Computed values

We ran HISS on a slab cut parallel to the (110) plane of strontium calcium magnesium phosphide (SrCaMgP2) (approximately 8 Å thick, indexed in the unit cell of the ordered structure) and found that its theoretical band gap is 1.6 eV.

We ran HSE06 on the (0001) surface of La2Pd6B (R-3m) (5.1 Å film) and found that its theoretical band gap is 0.0 eV.

When KCO (I4/mmm) is calculated with HSE12, the theoretical band gap is 3.9 eV.

We ran HSE06 on SrCa3Ag4 (P4/mmm) and found that its theoretical band gap is 0.0 eV.

Experiment gives PbTe (face-centred cubic) a band gap of 0.29 eV. We ran PBEsol on PbTe (P63/mmc) and found that its theoretical band gap is 0.0 eV.

As measured, bulk Sr2TiO3F2 (P4/nmm) has a band gap of 3.36 eV (powder, 295 K, diffuse reflectance). We ran PBEsol on Sr2TiO3F2(100) (P4/nmm, no. 129) (9.4 Å thick film) and found that its theoretical band gap is 2.6 eV.

When niobium vanadium carbide (Nb2VC2) (P4/mbm, no. 127) is calculated with HSE06, the theoretical band gap is 0.0 eV.

When the (100) surface plane of barium iron silicide (BaFeSi3) (I4mm, no. 107) (8.5 Å thick film) is calculated with HISS, the theoretical band gap is 0.0 eV.

When LaHS2(010) (P2_1/m, no. 11) (13.2 Å thick film) is calculated with PBEsol, the theoretical band gap is 2.7 eV.

We ran LDA on the (001) surface plane of barium indium oxide (Ba2InO4) (I4/mmm, no. 139) (13.1 Å thick film) and found that its theoretical band gap is 0.0 eV.

We ran HSE06 on the (110) surface plane of sodium aluminum fluoride (NaAlF4) (Cmcm, no. 63) (10.6 Å thick film) and found that its theoretical band gap is 8.3 eV.

We ran HSE06 on YTlGeBr6(11-20) (P312, no. 149) (7.2 Å thick film) and found that its theoretical band gap is 4.4 eV.

We ran r2SCAN on the (010) surface plane of radium sulfide (RaS2) (C2/c, no. 15) (7.2 Å thick film) and found that its theoretical band gap is 2.0 eV.

When La6Mn2InGaS14 (P3, no. 143) is calculated with PBEsol+DMFT (remark: not the ground state), the theoretical band gap is 2.2 eV.

When Sc2S2Te(010) (Immm, no. 71) (7.6 Å thick film) is calculated with HSE06, the theoretical band gap is 2.0 eV.

We ran PBEsol on the (11-20) surface plane of Mn-Fe-Ni compound MnFe2Ni (P3m1, no. 156) (7.3 Å thick film) (remark: doubtful) and found that its theoretical band gap is 0.0 eV.

When the (10-11) surface plane of Pt-Ag compound PtAg (R-3m, no. 166) (7.2 Å thick film) is calculated with PBEsol, the theoretical band gap is 0.0 eV.

When the Nb-Co-Ir compound Nb2Co3Ir3 (Fmmm, no. 69) is calculated with r2SCAN+rVV10, the theoretical band gap is 0.0 eV.

When YSbS3(010) (P2_1/m, no. 11) (6.1 Å thick film) is calculated with HISS, the theoretical band gap is 2.1 eV.

We ran HSE06 on Y4Sc3GaC4O4 (Pm) and found that its theoretical band gap is 1.3 eV.

When the (001) surface of NbWB (Cmcm) (7.9 Å film) is calculated with HSE06, the theoretical band gap is 0.0 eV.

When the (110) surface of NiAu4Ag (P4/mmm) (8.1 Å film) is calculated with PBEsol, the theoretical band gap is 0.0 eV.

We ran LDA on a freestanding sheet of Pt4SSe4Te3 (Pm, no. 6) (layer count 1) and found that its theoretical band gap is 0.3 eV.

We ran HSE06 on the (10-10) surface plane of tantalum tungsten germanide (TaWGe) (P-62m, no. 189) (12.2 Å thick film) and found that its theoretical band gap is 0.0 eV.